Simulation summary

## MgIn (P4/mmm)
r2SCAN meta-GGA results
volume: 22.7 Å³/atom
measured: volume 23.03 Å³/atom (diffraction)

## ordered HgTe₀.₈₇₅Se₀.₁₂₅ (F-43m)
r2SCAN+rVV10 results
volume: 34.0 Å³/atom

## ordered Hg₀.₅Cd₀.₅Te₀.₅Se₀.₅ (R3m)
r2SCANh results
volume: 31.9 Å³/atom

## La₈MnIr₂₄Ga₁₅ (Cmm2), spin-restricted
r2SCAN meta-GGA results
volume: 17.6 Å³/atom

## KGe₃As₃ (Pnma)
HSEsol results
volume: 25.9 Å³/atom

## ordered Hf₀.₅Zr₁.₅Si (Fmm2)
r2SCAN+rVV10 results
volume: 19.0 Å³/atom

## Ag8Cd4MnSn3Se12S4 (Cm)
r2SCANh results
volume: 26.6 Å³/atom

## AgCdGaTe₃ (I-42d)
HSE06+D3 results
volume: 30.6 Å³/atom

## triclinic CaGe₂O₅
r2SCAN+rVV10 results
volume: 11.2 Å³/atom
measured: volume 11.35 Å³/atom (diffraction)

## Ba₅Ca₄Y₄Mn₄O₂₁ (I4/m)
r2SCAN+U results
volume: 14.2 Å³/atom

## ZrTaSe₄ (P2/m)
r2SCAN+rVV10 results
volume: 23.7 Å³/atom

## Hf6C (P-31m)
GGA-PBEsol results
volume: 19.6 Å³/atom

## Cu₃VSe₄ (I-42m)
r2SCAN meta-GGA results
volume: 20.7 Å³/atom

## TlCu₇Ge₈O₈N₈ (Cm)
r2SCANh results
volume: 13.6 Å³/atom

## Ba₁₈Sr₃₅CaO₅₄ (P1)
r2SCAN meta-GGA results
volume: 18.4 Å³/atom

## TiZn2Ga (P4/mmm)
r2SCAN meta-GGA results
volume: 14.7 Å³/atom

## Tm7Ta8VC16 (P-1)
GGA-PBEsol results
volume: 12.1 Å³/atom

## cuprite Cu₂O
r2SCAN meta-GGA results
volume: 12.8 Å³/atom
measured: volume 12.96 Å³/atom (diffraction)

## TaW (Cmmm)
r2SCAN+rVV10 results
volume: 16.6 Å³/atom

## Ag2CuSbS4 (I-42m)
HSE06 hybrid DFT results
volume: 22.8 Å³/atom

## KAg₁₅Ga₁₆Se₂₄S₈ (P1)
HSE06 hybrid DFT results
volume: 24.5 Å³/atom

## Tl₂HfO₃ (P2₁/m)
r2SCAN+rVV10 results
volume: 17.6 Å³/atom

## Cs₁₂Hg₁₁CdSb₁₂Se₃₆ (Cm)
HSEsol results
volume: 31.8 Å³/atom

## Lu₁₅AlO₁₆Se₈ (Cm)
r2SCANh results
volume: 16.0 Å³/atom

## SrTe₃O₈ (P4₂/m)
HSE06+D3 results
volume: 12.8 Å³/atom
measured: volume 13.15 Å³/atom (295 K, diffraction)

## ZrNi₄Sn (F-43m)
GGA-PBEsol results
volume: 13.3 Å³/atom

## Nd₅AlSe₄ (I4/m)
r2SCAN+rVV10 results
volume: 27.2 Å³/atom

## Ta₇V₆ (R-3m)
GGA-PBEsol results
volume: 15.7 Å³/atom

## ordered Bi₂Te₀.₅S₂.₅ (P2₁/m)
r2SCAN+rVV10 results
volume: 26.8 Å³/atom

## LiNbO3-type MgGeO₃
r2SCAN meta-GGA results
volume: 9.4 Å³/atom
measured: MgGeO3 (C2/c): volume 10.88 Å³/atom (293 K, diffraction)

## Ca₃Bi₂O (Cmcm)
r2SCAN meta-GGA results
volume: 26.8 Å³/atom

## NiV₂S₄ (P-3m1)
r2SCAN+rVV10 results
volume: 14.9 Å³/atom